Computed values

With r2SCAN+rVV10, we obtain for CaY2Po4 [C2/m] a bulk modulus B_0 of 29 GPa. Calculations on Hf₅B₂ [P6̄m2] with r2SCAN yield a ΔH_f of -0.41 eV per atom. Calculations on Ca2RuO3(OH)3 [R3] with r2SCAN+rVV10 yield a ΔH_f of -1.89 eV per atom. With r2SCAN+U, we obtain for MnAlZrO5 [P21/c] a mass per unit volume of 5.12 g cm⁻³ and a ΔE vs. competing phases of 59 meV/atom. With r2SCAN+rVV10, we obtain for MnRh₃Sb₄ [P2₁/c] an atomic volume of 19.4 Å3/atom. Calculations on Cu₂GaBS₄ [I4̄2m] with derived from AFQMC on cohesion (with the RPA's size correction) yield a correlation part of the cohesive energy of 1.87 eV per atom. Calculations on MgAs₂O₆ [P321] (NM calculation) with r2SCAN+U yield a ΔH_f of -1.82 eV per atom. Calculations on GeSi₂Te₅ [Pc] with r2SCAN+rVV10 yield a mass per unit volume of 5.00 g cm⁻³, a ΔE vs. competing phases of 27 meV/atom, a cohesive energy E_c of 3.33 eV per atom and a total density of states (TDOS) at E_F of 0.10 per eV per atom. Calculations on FeCo₃ [P4/mmm] with r2SCAN yield a shear modulus G of 108 GPa and a Young's modulus E of 275 GPa. Calculations on Bi2MnHfS6 [P21/c] with r2SCAN+rVV10 yield a theoretical bandgap energy of 1.40 eV. With PBE0, we obtain for HfB₂O₅ [P2₁/c] a ΔH_f of -2.94 eV per atom. Calculations on InThMo₂N₅ [P3] with r2SCAN+rVV10 yield a magnetization M of 0.00 Bohr magnetons per atom. With r2SCAN, we obtain for MnIrAs [F4̄3m] a ferromagnetic stabilization energy at fixed geometry of 57.9 meV per magnetic atom, a change in ferromagnetic stabilization energy per 1% increase in volume of -4.52 meV per magnetic atom, an excess volume ΔV/V of the FM configuration over the antiparallel configuration of -0.92 % and a ratio of local moment magnitudes in the ferromagnetic state to those in the antiferromagnetic state of 1.02. With r2SCAN, we obtain for ScPt₂Al₄ [R3̄m] an atomic volume of 16.3 Å3/atom. With r2SCAN+rVV10, we obtain for RhTaMoO7 [Cc] an atomic volume of 11.2 Å3/atom. With r2SCAN+rVV10, we obtain for Ni₂ZrS₄ [P2/m] a largest site-resolved magnetic moment of 1.25 μB and a saturation magnetization of 0.00 T. With AMSET (on r2SCAN's bands), we obtain for Zn₃InAsTe₃ [Pmm2] (light: sun, lifetime: 1, gap: HSE06, bands: semilocal) a μ_e in the photovoltaic cell of 1055.2 cm²/(V s) and a hole drift mobility in the PV cell of 96.1 cm²/(V s). Calculations on Cu₃CdAs₄ [I4̄2m] with r2SCAN+rVV10 yield an atomic volume of 17.0 Å3/atom. With r2SCAN+rVV10, we obtain for HgMoS2 [R3m] a bulk modulus B_0 of 50 GPa. With r2SCAN, we obtain for CaMn2GeN4 [Pc] a mass per unit volume of 5.11 g cm⁻³, a ΔE vs. competing phases of 107 meV/atom, a cohesive energy E_c of 4.54 eV per atom and a total density of states (TDOS) at E_F of 0.09 per eV per atom. With r2SCAN, we obtain for PtGaO₄ [I4₁md] a ΔH_f of -1.14 eV per atom. With r2SCAN, we obtain for the (11-20) surface of C40 CrSi2 [P6222] (no spin) a γ_surf of 2.26 J/m2. Calculations on SrV₂O₄Se₂ [P2₁] with r2SCAN yield a mass per unit volume of 4.46 g cm⁻³, a ΔE vs. competing phases of 67 meV/atom, a cohesive energy E_c of 5.30 eV per atom and a total density of states (TDOS) at E_F of 0.19 per eV per atom. With r2SCAN, we obtain for Cr₂ZnGe [I4/mmm] a ΔH_f of 0.03 eV per atom. With r2SCAN, we obtain for the (01-12) surface of Li6LaAs3 [R3m] a γ_surf of 0.60 J/m2. Calculations on double perovskite Ba₂ZnWO₆ with r2SCANh yield a theoretical minimum direct band gap of 4.40 eV, a theoretical E_g (with SOC) of 4.23 eV, a mass per unit volume of 7.72 g cm⁻³ and a ΔE vs. competing phases of -18 meV/atom. Calculations on calcite-type NiCO₃ with r2SCAN+U yield an atomic volume of 9.0 Å3/atom. Experiment gives it a volume of 8.98 Å³/atom (diffraction). Calculations on Li₄Ba₂Fe₂Al₂As₅P [Pmm2] with r2SCAN yield a mass per unit volume of 4.50 g cm⁻³, a ΔE vs. competing phases of 16 meV/atom, a cohesive energy E_c of 3.65 eV per atom and a total density of states (TDOS) at E_F of 0.03 per eV per atom. Calculations on the (10-11) surface of RbBaNiIrO6 [R-3m] with r2SCAN yield a workfunction of 4.19 eV. With r2SCAN, we obtain for Pd₂O(SO₄) [I4₁/a] a theoretical bandgap energy of 0.44 eV. Calculations on Cu₃InO₆ [P3̄m1] with r2SCAN yield an atomic volume of 11.0 Å3/atom. Calculations on K₂V₃O₈ [P4bm] with r2SCAN+U yield an atomic volume of 16.0 Å3/atom.